Simulation summary

| Compound | Space group | Case | Functional | Remark | Result | experiment |
|---|---|---|---|---|---|---|
| PtSi$_2$As$_2$ | No. 14 | - | r2SCAN+rVV10 | - | enthalpy of formation -0.26 eV/atom | - |
| indium tellurate(100) | No. 136 | - | r2SCAN | - | surface energy σ 1.29 J m-2 | - |
| Zn$_5$Ni$_2$O$_9$ (zinc nickel oxide) | No. 142 | - | r2SCAN+U | - | calculated energy band gap 1.12 eV | - |
| NbIr$_2$B$_2$ (niobium iridium boride) | No. 44 | - | r2SCAN, with independent particles | - | imaginary part of the film's refractive index at 193 nm 2.15; refractive index n of the film at 193 nm 2.18; thickness for OD 3 at 193 nm 49 nm | - |
| intermetallic LaPdBi(100) | No. 216 | - | r2SCAN | - | surface energy σ 0.82 J m-2 | - |
| GaSiPN$_4$(10$\bar{1}$0) | No. 146 | - | r2SCAN | may be polar | surface energy σ 2.48 J m-2 | - |
| barium diselenide | No. 15 | - | r2SCANh | - | enthalpy of formation -1.67 eV/atom | - |
| BaNiO₂ | #191 | - | r2SCAN+U | - | volume 15.5 Å3/atom | BaNiO2 (Cmcm): volume 15.58 Å³/atom (diffraction) |
| PtVO4 | C2/m | - | r2SCAN+U | - | K$_0$ 101 GPa | - |
| HfZrCu2 | Cm | (001) surface | r2SCAN | - | surface energy σ 1.74 J m-2 | - |
| half-Heusler TaFeSb | F-43m | temperature: 900, bands: hse06, carriers: holes, doping: 19 | r2SCAN's bands fitted to HSE06's (with spin-orbit coupling) | - | E$_{CBM}$ − E$_{VBM}$ of the bands used (HSE06+SOC) 1.57 eV | - |
| patronite vanadium tetrasulphide | - | - | r2SCAN+rVV10 with independent particles and HSE06's gap | - | spread of the absorption onset energy E$_{onset}$ between polarisations 0.37 eV; high-frequency dielectric constant ε$_∞$ in the independent-particle approximation 6.45; linear absorption coefficient at a wavelength of 589 nm 0.00 per μm | - |
| intermetallic Y$_5$PtAu$_4$Ga$_{30}$ | No. 83 | - | r2SCAN | - | volume 19.0 Å3/atom | - |
| RuSb$_2$O$_6$ | No. 136 | double counting: following, bands: r2scan, kelvin: 600, wavelength: 633 | r2SCAN+DMFT at 600 K with no U on the anions | - | calculated paramagnetic-state gap in the dynamical mean-field theory calculation of optical properties 0.0 eV; DMFT reflectance at 633 nm 21 %; DMFT-calculated linear absorption coefficient for 633 nm light 12.1 per μm; optical spectral weight ratio SW_DMFT/SW_band (0.5 eV cutoff) 57 %; DMFT-calculated solar-weighted absorptance of the optically smooth metal 81 %; T$_{vis}$ of a 10 nm film from DMFT 68 % | - |
| Li$_3$Lu$_6$Ag$_3$Mg$_{20}$S$_{32}$ | No. 155 | - | r2SCAN | - | K$_0$ 74 GPa | - |
| WOF3 | P212121 | - | r2SCAN+U | - | G 27 GPa; E 65 GPa | - |